compound, symmetry, case, functional, result, measured
ordered In0.5Al0.5P, No. 39, "Cd_In (site 1 of 2), 1 in 8", HSE06, theoretical largest E_g near the Fermi energy 1.960 eV; theoretical HOMO-LUMO gap 0.000 eV, "In0.5Al0.5P (zincblende random alloy, F-43m): smallest direct gap = 2.6 eV (film, low-temperature optical absorption)"
Pd7Cu4Ga, P-3m1, "(10-10) surface, 11.0 Å film", rev-vdW-DF2, average DOS within approximately ±0.2 eV of the Fermi level 0.531 states/eV per atom, -